According to HISS, tetragonal perovskite PbTiO3 (under +2.25% shear between [110] and [001]) has a calculated lowest direct bandgap of 4.474 eV and a directionally averaged hole effective mass (harmonic mean) of 0.546 m₀.
As measured, unstrained Al4SiC4 (hexagonal wurtzite-type Al4SiC4, P63mc) has a band gap of 2.5 eV (phase modulated spectroscopic ellipsometry). According to r2SCANh, hexagonal Al4SiC4 ([0001] axis strained uniaxially by -1%) has a calculated energy gap of 2.05 eV.